Simulation summary

PBE gives Ge₇Si₅ (P3m1, No. 156) a cell volume per atom of 22 A^3/atom.
PBE+U gives MnCr2Se2O10 (C2/m) a cell volume per atom of 14 A^3/atom.
LDA predicts that HfNi3Si2Ge2 (Pm) (at 3 GPa) has a cell volume per atom of 14 A^3/atom.
r2SCAN gives MgZn3SSe3 (Pm) (-1% biaxial strain in the (001) plane) a unit cell dimension a of 7.940 Å, a cell length b of 3.967 Å, a c of 11.45 Å, a theoretical density of 4.507 g/cm^3, an average nearest-neighbour interatomic distance of 2.420 Å and a min. S–1NN distance of 2.348 Å.
In experiments on unstrained CsI (Pm-3m), the electronic permittivity is 3 (mid-infrared, as embedding medium) and the refractive index is 1.79 (typical value). PBEsol predicts that CsCl-type CsI (Pm-3m) (-3.6% biaxial strain in the (110) plane) has a lowest optical-branch frequency at the BZ center (negative for an imaginary mode) of 54.26 cm^-1, an average high-frequency dielectric constant of 3.639 and a n_avg (long-wavelength limit, mean over directions) of 1.908.
PBEsol gives Sc₂AsN (Cm, No. 8) a mean radius of the first coordination shell around the scandium site of 2.125 Å.
MACE-MPA-0 (machine-learned potential) gives CuCdS₂ (P4̄m2, No. 115) (at a pressure of 6 GPa) a cell volume per atom of 20 A^3/atom.
PBE gives HfMoSeTe₃ (P3m1, No. 156) (ε_biax = +1% in the (0001) plane) a N(E) within ~0.2 eV of E_F of 0.248 states/eV per atom.
RPBE predicts that FeB4 (Pnnm) (at 10 GPa) has a N(E) within ~0.2 eV of E_F of 0.332 states/eV per atom.
r2SCAN gives In₃AlN₃As (P3m1, No. 156) a computed VBM–CBM gap of 0.0 eV.
PBEsol gives a freestanding sheet of BiSbTe₃ (biaxial in-plane strain ε = +2%) an average nearest-neighbour interatomic distance of 3.058 Å, an out-of-plane distance between the outermost atoms of 7.275 Å, a min. Sb–1NN distance of 3.009 Å and a maximum distance from Sb to its first-shell neighbors of 3.163 Å.
PBE predicts that ZrSnS₂Se₂ (Cm, No. 8) (ε_biax = +2.4% in the (100) plane) has a N(E) within ~0.2 eV of E_F of 0.168 states/eV per atom.
LDA predicts that PbHgZn₃S₅ (R3m, No. 160) has a cell volume per atom of 23 A^3/atom.
r2SCAN gives Ga₂Al₂PAs₃ (P4̄m2, No. 115) a cell volume per atom of 22 A^3/atom.
r2SCAN gives Ta2NbMoC2 (P3m1) a N(E) within ~0.2 eV of E_F of 0.328 states/eV per atom.
PBE gives Al₂NP (P3m1, No. 156) (remark: doubtful: the k-mesh, or the interpolation on it, may be too coarse; without LO-TO splitting) a highest optical phonon frequency at Γ of 633 cm^-1.
When Ga2AlN3 (alloy, P63mc) is measured, the band gap is 4.09 eV (film, photoluminescence peak). HSEsol predicts that Ga2AlN3 (P3m1) (P3m1 order with 33% unlike pairs) has a computed minimum direct band gap of 3.740 eV.
r2SCAN gives SrPbTi2O6 (P4mm) a computed minimum direct band gap of 2.740 eV.
Measurements on Si (Ia-3) find a bulk modulus of 117 GPa (Si-III (bc8), pressure derivative fixed at 5, compression). GFN1-xTB (tight binding) predicts that Si (Ia-3) has a compression modulus of 71 GPa.
PET-OMat-S (machine-learned potential) gives Ni₃Cu₃Si₂ (Pmm2, No. 25) a compression modulus of 177 GPa.
PBEsol predicts that cadmium diarsenide (I4₁22, No. 98) (ε_biax = +3% in the (001) plane) has a cell volume per atom of 25 A^3/atom.
PBEsol gives zirconium silicate (P2₁, No. 4) a mean distance between the silicon site and the 7 closest atoms of 2.073 Å.
LDA predicts that PtVSi (P6₃/mmc, No. 194) (ε_biax = +1.5% in the (0001) plane) has a N(E) within ~0.2 eV of E_F of 1.095 states/eV per atom, a spin polarisation near the Fermi level of 2.46 % and a max. atomic spin moment m_s of 0.154 μB.
PET-OMat-S (machine-learned potential) predicts that cubic titanium dioxide (Fm3̄m, No. 225) has a lowest optical-branch frequency at the BZ center (negative for an imaginary mode) of -48.48 cm^-1.